DFT results

At the DFT-r2SCAN level, La2Ga3AlN6 (P1, no. 1) shows a formation energy of -1.07 eV/atom.
According to r2SCAN+rVV10, Ag2ZnSiTe4 (I-42m, no. 121) has a formation energy of -0.16 eV/atom.
According to AMSET without the carriers' screening of phonons (r2SCAN's bands fitted to HSE06's, with spin-orbit coupling), BaAgSb (P63/mmc, no. 194) (temperature: 900, bands: hse06, carriers: holes, doping: 19) has a mobility of holes at 900 K by AMSET of 85 cm²/(V s), a mobility of holes at 900 K by AMSET along the second-best axis of 117 cm²/(V s), a share of polar phonons in the pure crystal's scattering of holes at 900 K of 97 %, a rate at which polar phonons scatter holes in the pure crystal at 900 K of 114.6 per ps, a mobility with 10¹⁹ holes per cm³ at 900 K by AMSET of 74 cm²/(V s) and a conductivity with 10¹⁹ holes per cm³ at 900 K by AMSET of 135 S/cm.
At the DD-r2SCANH with spin-orbit coupling level, BaSbO3 (R-3) shows a calculated band gap of 1.88 eV. Experiment gives BaSbO3 (breathing-distorted cubic perovskite, Fm-3m) a smallest direct gap of 2.54 eV (powder, 300 K, diffuse reflectance spectroscopy).
According to DFT-r2SCAN, Sc3TiN4 (Pm-3m) has a formation energy of -2.11 eV/atom.
At the DFT-HSE06 level, Sr4As2O (I4/mmm) shows a complexity factor of the electrons in HSE06 of 1.2, an electron mass in HSE06, in the lightest direction of 0.23 mₑ, an electron mass in HSE06, in the heaviest direction of 0.85 mₑ, a least vertical distance from the electrons' band to the next, near its edge, in HSE06 of 0.62 eV, an assured complexity factor of the electrons in HSE06 of 1.2 and an assured density-of-states mass of the electrons in HSE06 of 0.34 mₑ.
According to DFT-r2SCAN, MgAgSn (F-43m, no. 216) has a volume of 22.6 Å³/atom.
According to r2SCAN+rVV10, ZnGa12As2Te13 (Cm, no. 8) has a density of 5.52 g/cm³, an energy above competing phases of 24 meV/atom and a cohesive energy of 3.14 eV/atom.